r²SCAN+rVV10 gives Cu3VS3 (P2) a volume per atom of 16.9 Å³/atom.

HSE predicts that monoclinic OsYO4 (P21/c) has a volume per atom of 12.1 Å³/atom.

r²SCAN+rVV10 gives Cu2Ta2Se5 (P21/m) a volume per atom of 20.2 Å³/atom.

r²SCAN gives triclinic ScAg3O3 (P-1) a volume per atom of 14.7 Å³/atom.

r²SCAN predicts that orthorhombic Pt2CoMo (Pmma) has a volume per atom of 14.3 Å³/atom.

r²SCAN+U predicts that hexagonal Cu3Sr2BaO6 (P6/mmm) has a volume per atom of 16.4 Å³/atom.

HSEsol predicts that tetragonal Ag5CsTe3 (P42/mnm) has a volume per atom of 26.8 Å³/atom. Measurements on Ag5CsTe3 (P42/mnm) find a volume of 27.51 Å³/atom (diffraction).

r²SCAN+rVV10 predicts that CuAuGeSe3 (Cc) has a volume per atom of 22.6 Å³/atom.

r²SCAN gives monoclinic Co7Ge3 (C2/m) a volume per atom of 11.5 Å³/atom.

r²SCAN predicts that YNbO3 (P21) has a volume per atom of 12.6 Å³/atom.

r²SCAN+rVV10 predicts that orthorhombic KrF2 (P212121) has a volume per atom of 19.5 Å³/atom.

r²SCAN predicts that In2SiO5 (Pnnm) has a volume per atom of 14.3 Å³/atom.